SevenNet-l3i5 (machine-learned potential) run on CdHgS2 (R3m), -0.75% biaxial strain in the (10-10) plane finished: volume = 26.5 A^3/atom
PBEsol+D3(BJ) run on Ca2Al2S5 (P-3m1) finished: volume = 21.2 A^3/atom
SevenNet-0 (machine-learned potential) run on TiNbMn2 (P4/mmm) finished: volume = 13.8 A^3/atom
rev-vdW-DF2 run on InSeI (P3m1) finished: volume = 31.2 A^3/atom; vs experiment: InSeI (I41/a): volume = 36.45 Å³/atom (diffraction)
PET-OMat-S (machine-learned potential) run on SrZn6 (P4/mmm) finished: volume = 20.6 A^3/atom
r2SCAN run on Cu2Ga2STe3 (P1) finished: volume = 24.9 A^3/atom
SOGGA run on CdAg3 (Pnma) finished: volume = 17.1 A^3/atom
PBEsol run on La3RhSe2 (I4/mmm) finished: volume = 26.9 A^3/atom
HSE06 run on MgBeSi2As4 (I-4), biaxial ε_∥ = -2%, (001) plane finished: volume = 20.6 A^3/atom
HSE06 run on Al2InAs3 (Cmc21), -0.75% uniaxial deformation along [001] finished: volume = 24.5 A^3/atom
rVV10 run on C6H14N8NiO2 (P21/c), at 4 GPa finished: volume = 7.6 A^3/atom; vs experiment: C6H14N8NiO2 (P21/c) at ambient pressure: volume = 8.97 Å³/atom (100 K, diffraction)
HSE06 run on Hf3Pd2Al3 (P-62m) finished: volume = 18.3 A^3/atom